First-principles data

* orthorhombic calcium dibromide: revTPSS atomic volume 33.5 Å³ per atom [expt.: volume = 32.74 Å³/atom (diffraction)]
* Rh$_2$TiSn (space group I4/mmm): vdW-DF2 atomic volume 17.1 Å³ per atom
* monoclinic TaNi$_3$: r2SCANh magnetic moment per atom 0.00 Bohr magnetons per atom
* Mn$_3$Ta$_2$O$_8$ (space group I4$_1$/a): rVV10 lattice parameter along the a axis 11.343 Å, lattice parameter c 9.887 Å [expt.: a = 11.213, c = 9.772 Å (100 K, diffraction)]
* monoclinic nickel diphosphide (space group C2/c): PBE+D3 (remark: D3 may have made this false) atomic volume 14.1 Å³ per atom [expt.: volume = 14.59 Å³/atom (diffraction)]
* defect chalcopyrite HgGa2S4 (space group I-4): r2SCAN-L atomic volume 23.1 Å³ per atom [expt.: volume = 22.21 Å³/atom (diffraction)]
* diiron phosphide (space group P-62m): RPBE atomic volume 11.3 Å³ per atom [expt.: volume = 11.46 Å³/atom (diffraction)]
* orthoferrite YFO: HSEsol ε(0) 24.8
* spinel-type potassium cadmium cyanide: r2SCAN+D4 rigidity modulus μ of the isotropic aggregate 2.80 GPa, Young's modulus (isotropic average) 7.98 GPa, isotropic transverse contraction ratio 0.426, C$_{11}$ 22.9 GPa, C$_{12}$ 15.6 GPa, C$_{13}$ 15.6 GPa
* Tl$_3$TaS$_4$ (space group I-43m): DFT-HSE06 formation energy from the elements -0.76 eV atom⁻¹
* niobium iron antimonide half-Heusler: rVV10 computed band gap 0.54 eV [expt.: band gap = 0.51 eV (at an unstated temperature, from high-temperature transport measurements)]
* orthorhombic vanadium hemicarbide: optB86b-vdW lattice parameter along the a axis 4.519 Å, unit-cell parameter b 5.717 Å, lattice parameter c 5.006 Å [expt.: a = 4.567, b = 5.744, c = 5.026 Å (diffraction, on the paper's own axes)]